{"formula": "K2VF5·H2O", "sg": "C2/c", "xc": "r2SCAN+U", "remark": "the magnetic order is undecided", "maximum local magnetic moment [Bohr magnetons]": 1.52, "magnetisation μ0M [T]": 0.16, "energy change from FM to the most stable non-FM ordering [meV per magnetic atom]": 0.0}
{"formula": "Ba-Pd-Bi compound Ba₃Pd₂Bi₁₂", "sg": "I4/mmm", "xc": "PBE", "ΔHf [eV/atom]": -0.36}
{"formula": "lithium manganese chromium chloride LiMnCrCl₆", "sg": "R3", "xc": "r2SCAN", "computed minimum direct energy gap [eV]": 2.49}
{"formula": "strontium manganese rhenium oxide Sr₆Mn₅Re₆O₃₂", "sg": "R3̄", "xc": "r2SCAN", "volume per atom [Å³/atom]": 13.9}
{"formula": "Gd-Rh-Zn compound GdRhZn", "sg": "Pnma", "xc": "r2SCAN", "crystallographic density Dx [g/cm^3]": 9.51, "atomization energy per atom [eV/atom]": 4.35, "DOS at the Fermi level [per eV per atom]": 0.47}
{"formula": "mercury iron fluoride HgFeF₆", "sg": "P1̄", "xc": "r2SCAN", "ΔHf [eV/atom]": -2.00}
{"formula": "CsTl2VS4", "sg": "I-42m", "xc": "PBE", "crystallographic density Dx [g/cm^3]": 4.77, "energy above the convex hull of competing phases [meV per atom]": 13, "atomization energy per atom [eV/atom]": 3.61}
{"formula": "LiHoO2", "sg": "R-3m", "xc": "HSE06", "remark": "4f levels left out", "computed minimum direct energy gap [eV]": 6.66}
{"formula": "Zr-Pd-Cd compound ZrPd₄Cd₃", "sg": "Im3̄m", "xc": "r2SCAN", "ΔHf [eV/atom]": -0.46}
{"formula": "double perovskite Sr₂NiIrO₆", "sg": "P2₁/c", "xc": "r2SCAN", "crystallographic density Dx [g/cm^3]": 7.18, "energy above the convex hull of competing phases [meV per atom]": -41, "atomization energy per atom [eV/atom]": 5.17}
{"formula": "cobalt vanadium oxide CoVO₄", "sg": "Cmcm", "xc": "r2SCAN", "volume per atom [Å³/atom]": 10.6}
{"formula": "calcium cadmium arsenide CaCd₂As₂", "sg": "P3̄m1", "xc": "HSE06 with spin-orbit coupling", "computed bandgap energy [eV]": 0.96}
{"formula": "cubic K₃Bi", "sg": "Fm3̄m", "xc": "r2SCAN+rVV10", "compression modulus [GPa]": 14}
{"formula": "potassium phosphide K₂P₃", "sg": "Fmmm", "xc": "r2SCAN+rVV10", "volume per atom [Å³/atom]": 27.9}
{"formula": "indium gallium sulfide InGaS₂", "sg": "Pmn2₁", "xc": "r2SCAN", "computed bandgap energy [eV]": 2.29}
{"formula": "C6 Fe2 N6 Os1", "sg": "P3̄1m", "case": "nonmagnetic calculation", "xc": "r2SCAN", "crystallographic density Dx [g/cm^3]": 4.20, "atomization energy per atom [eV/atom]": 5.77}
{"formula": "barium magnesium silicide BaMgSi", "sg": "P6₃/mmc", "xc": "r2SCAN", "magnetic moment per atom [μ_B/atom]": 0.00}
{"formula": "Si2 Te3", "sg": "C2/m", "xc": "r2SCAN+rVV10", "magnetic moment per atom [μ_B/atom]": 0.00}
{"formula": "rubidium bismuth antimonide RbBiSb", "sg": "C2/m", "xc": "HSE06", "computed minimum direct energy gap [eV]": 0.51}
{"formula": "cesium lithium aluminum hydride Cs₂LiAlH₆", "sg": "P3̄m1", "xc": "HSE06", "computed minimum direct energy gap [eV]": 3.79}
{"formula": "α-NaMnO₂", "sg": "C2/m", "measured": "ordered moment 2.92 μB (for Mn, neutron powder diffraction)", "xc": "PBE+U", "maximum local magnetic moment [Bohr magnetons]": 3.37, "magnetisation μ0M [T]": 0.00, "energy change from FM to the most stable non-FM ordering [meV per magnetic atom]": -39}
{"formula": "Cu2 Ge1 K2 S4", "sg": "C222", "xc": "r2SCAN+rVV10", "ΔHf [eV/atom]": -0.75}
{"formula": "kotoite (Mg₃(BO₃)₂)", "measured": "density 3.1 g/cm³ (kotoite, measured specific gravity)", "xc": "PBE0", "computed minimum direct energy gap [eV]": 8.36, "crystallographic density Dx [g/cm^3]": 3.10, "energy above the convex hull of competing phases [meV per atom]": -12}
{"formula": "Na2BeF4", "sg": "P-3m1", "measured": "Na2BeF4 (orthorhombic, Pnma): density 2.47 g/cm³ (298 K)", "xc": "r2SCAN", "crystallographic density Dx [g/cm^3]": 2.66, "energy above the convex hull of competing phases [meV per atom]": 49, "atomization energy per atom [eV/atom]": 4.55}